Experiment gives Cu2GaAlTe4 (alloy, I-42d) a band gap of 1.42 eV (nanostructure). When Cu2GaAlTe4 in No. 82 is calculated with HSE06+D3, the calculated smallest direct band-gap energy Eg,dir is 1.89 eV, the calculated SOC-corrected band gap is 1.50 eV, the volumetric mass density is 5.80 g/cm3 and the E_compound − E_competing phases is 0 meV per atom.

When Mg3NiGa3 (001) in No. 12 (no spin) is calculated with DFT-r2SCAN, the vacuum work function is 4.05 eV.

When Li2Mn3I8 in R-3m is calculated with r2SCAN+rVV10, the average volume per atom is 33.2 Å³ per atom.

We ran DFT-r2SCAN on TbNb2N4 in No. 63 and found that its volumetric mass density is 8.08 g/cm3, its E_compound − E_competing phases is -98 meV per atom and its density of states at the Fermi energy is 0.17 per eV per atom.

We ran r2SCAN+rVV10 on NiGa15Si8Te8 in No. 5 and found that its shear modulus is 30 GPa and its Young's modulus E is 76 GPa.

When Cu6SnWS8 (201) in No. 115 is calculated with DFT-r2SCAN, the surface energy σ is 0.44 J m-2.

We ran DFT-r2SCAN on Ba2NiScPO3 in No. 129 and found that its volumetric mass density is 5.52 g/cm3, its E_compound − E_competing phases is -5 meV per atom, its cohesive energy (E_coh) is 5.67 eV/atom and its density of states at the Fermi energy is 0.19 per eV per atom.

When AcPt2In in No. 194 is calculated with the RPA on formation and cohesion (on r2SCAN's orbitals) (remark: from fcc In), the formation energy in the random phase approximation is -0.87 eV/atom.

We ran DFT-r2SCAN on the (001) surface of CuMn2O4 in I41/amd and found that its surface energy σ is 0.74 J m-2.

When Sr3CdO in No. 123 is calculated with r2SCAN+rVV10, the volumetric mass density is 4.65 g/cm3, the E_compound − E_competing phases is 31 meV per atom, the cohesive energy (E_coh) is 3.33 eV/atom and the density of states at the Fermi energy is 0.64 per eV per atom.

When HfZnGe2 (001) in No. 129 is calculated with DFT-r2SCAN (remark: on the Ge side of (001), N next to Ge and Hf, H to Ge), the DFT-r2SCAN energy of side-by-side NH3 dissociation products is 0.07 eV.

We ran r2SCAN+rVV10 on alpha-arsenic(II) sulfide (110) and found that its surface energy σ is 0.19 J m-2.

We ran DFT-r2SCAN on Sc3OsC4 in Immm and found that its shear modulus is 128 GPa and its Young's modulus E is 318 GPa.

Measurements on the (110) surface of ZnS (F-43m) find an ionisation energy of 7.5 eV ((110) face, photoemission). We ran r2SCAN+rVV10 on zinc-blende ZnS (110) in No. 216 and found that its IP is 6.31 eV.

We ran r2SCAN+rVV10 on Na3Au3Bi2 in No. 166 and found that its volumetric mass density is 8.92 g/cm3, its E_compound − E_competing phases is 22 meV per atom, its cohesive energy (E_coh) is 2.80 eV/atom and its density of states at the Fermi energy is 0.04 per eV per atom.

When Ta3Al in No. 63 is calculated with DFT-r2SCAN, the weighted surface energy of the Wulff shape is 2.51 J m-2, the area fraction of the dominant facet family in the Wulff shape is 30 %, the particle flatness (Wulff model) is 1.01, the elongation ratio of the Wulff shape is 1.07, the degree of sphericity of the equilibrium crystal habit is 0.95 and the formation energy at a particle size of 5 nm is 0.151 eV/atom.